* LiZrPdGa (space group F-43m): SOGGA cell volume per atom 15.2 Å³/atom
* LiMnO2 (space group P2/c): MACE-MPA-0 (machine-learned potential) cell volume per atom 9.8 Å³/atom; vs lab value: LiMnO2 (Pmmn): volume 9.23 Å³/atom (diffraction)
* Ti2PtPd (space group No. 65): PET-MAD-S 1.6 (machine-learned potential) cell volume per atom 15.3 Å³/atom
* Ru2Si3 (space group No. 164): r2SCAN cell volume per atom 14.0 Å³/atom; vs lab value: Ru2Si3 (P-4c2): volume 13.47 Å³/atom (diffraction)
* Sc2RuCo (space group P4/mmm): r²SCAN+SOC cell volume per atom 15.6 Å³/atom
* Sr2SnO2S2 (space group C2/m): SevenNet-l3i5 (machine-learned potential) cell volume per atom 20.4 Å³/atom
* 312 MAX phase Ti3C2Ge: PET-OMAD-S (machine-learned potential) cell volume per atom 12.0 Å³/atom
* MgBi4O8 (space group P-1), +2% biaxial strain in the (001) plane: PET-OMAD-S+D3(BJ) (machine-learned potential) cell volume per atom 15.1 Å³/atom
* LiCu2BiS4 (space group No. 121), (001) biaxial strain, ε = -1.5%: r2SCAN cell volume per atom 20.7 Å³/atom
* NiAs-type CrTe: LDA cell volume per atom 20.8 Å³/atom; vs lab value: volume 21.31 Å³/atom (diffraction)
* SrS2 (space group No. 140), under an applied pressure of 1.5 GPa: PBEsol+D3(BJ) cell volume per atom 21.9 Å³/atom
* TaNbV2N4 (space group No. 25): MACE-MPA-0 (machine-learned potential) cell volume per atom 10.0 Å³/atom
* In5NP2As2 (space group No. 160), (0001) biaxial strain, ε = -2.4%: vdW-DF3-opt1 cell volume per atom 23.8 Å³/atom
* Mg2Sn3S3Se2 (space group No. 166): PBEsol cell volume per atom 22.5 Å³/atom
* KAgTiF6 (space group No. 149): PBEsol cell volume per atom 17.4 Å³/atom
* ScGaAl2N4 (space group No. 65): PET-OMAD-S (machine-learned potential) cell volume per atom 9.4 Å³/atom
* CuTi2SbP2 (space group No. 25): r2SCAN cell volume per atom 16.1 Å³/atom
* Hf3S3Se2Te (space group No. 156), (0001) biaxial strain, ε = +1.5%: r²SCAN+D3(BJ)-ATM cell volume per atom 25.4 Å³/atom
* Cs2GeCl5Br (space group No. 107): PET-OMat-S+D3(BJ) (machine-learned potential) cell volume per atom 31.1 Å³/atom
* GaO (space group Immm): SevenNet-l3i5 (machine-learned potential) cell volume per atom 14.5 Å³/atom
* La2NiPd (space group No. 123): r2SCAN cell volume per atom 23.3 Å³/atom
* CuNb2O6 (space group No. 2): PBEsol (remark: not the ground state) cell volume per atom 12.4 Å³/atom; vs lab value: CuNb2O6 (Pbcn): volume 11.26 Å³/atom (diffraction)
* SrVF6 (space group R-3m), -1% biaxial strain in the (11-20) plane: r2SCAN cell volume per atom 12.6 Å³/atom
* BaAg2Ge2 (space group No. 139): rev-vdW-DF2 cell volume per atom 23.7 Å³/atom; vs lab value: volume 22.42 Å³/atom (diffraction)